Calculated properties

According to HISS, Sn2Cd4SeTe5 in P3m1 has a theoretical band gap of 0.0 eV.

At the DFT (r2SCAN) level, YZrPt4Al2 in P-6m2 shows a theoretical band gap of 0.0 eV.

At the DFT (r2SCAN) level, LiSbSe2 in R-3m shows a theoretical band gap of 0.9 eV.

When unstrained YOF (R-3m) is measured, the band gap is 7.2 eV (powder). At the B1WC level, YOF in F-43m (on the lattice of LaOF) shows a theoretical band gap of 6.2 eV.

According to hybrid DFT (HSE06), HgZn4Te5 in R3m (at 1 GPa) has a theoretical band gap of 1.4 eV.

At the PBEsol+D3(BJ) level, CsHI2 in I4/mcm shows a theoretical band gap of 4.0 eV.

According to BEEF-vdW, Al2Ga2P3As in P3m1 has a theoretical band gap of 1.4 eV.

At the RS-DDH+SOC level, InGaSe2 in R3m shows a theoretical band gap of 1.4 eV.

As measured, unstrained NaSbSe2 (Fm-3m) has a band gap of 1.3 eV (298 K, approximate). According to hybrid DFT (HSE06), NaSbSe2 in R-3m (+1.5% biaxial strain in the (11-20) plane) has a theoretical band gap of 1.1 eV.

According to revTPSS, GeSbO2I in I4mm has a theoretical band gap of 1.3 eV.

At the hybrid DFT (HSE06) level, K2HfF4BrCl in Cm (at 3 GPa) shows a theoretical band gap of 6.6 eV.

At the DFT (PBEsol) level, Tl2HSBr in P4mm (on the lattice of Tl2HSI) shows a theoretical band gap of 1.3 eV.

According to HISS, CsRb2TcO4 in I-4 has a theoretical band gap of 2.9 eV.

At the GW (G0W0@HSE06) level, AgBO2 in C2/m shows a theoretical band gap of 4.2 eV.

According to DFT-LDA, Y2ZrTaAs2 in Immm has a theoretical band gap of 0.0 eV.

According to MS0, In2Al2N3As in R3m has a theoretical band gap of 0.0 eV.

Experiment gives unstrained TeO2 (P43212) a band gap of 3.69 eV (powder, 295 K, diffuse reflectance). At the SOGGA level, TeO2 in Fdd2 (-1% uniaxial strain along [010]) (remark: doubtful: it relaxed to a cell whose proportions differ from the given one's by over 8%) shows a theoretical band gap of 3.3 eV.

According to optB88-vdW, BaCF in C2/m (+2.4% biaxial strain in the (001) plane) has a theoretical band gap of 3.3 eV.

According to revTPSS, CsNa2As in R3m (remark: doubtful: the gap is so narrow that the bands may be crossed or inverted) has a theoretical band gap of 0.1 eV.

At the rev-vdW-DF2 level, K3BiSe4 in Cmmm shows a theoretical band gap of 0.0 eV.

At the DFT-LDA level, TaCuAl in I4mm shows a theoretical band gap of 0.0 eV.

According to SOGGA, ScAgGa in Imm2 has a theoretical band gap of 0.0 eV.

According to DFT-LDA, ScInN2 in R-3m (at 8 GPa) has a theoretical band gap of 1.8 eV.

According to rSCAN, AgGaSTe in I212121 (on the lattice of AgInSTe) has a theoretical band gap of 0.6 eV.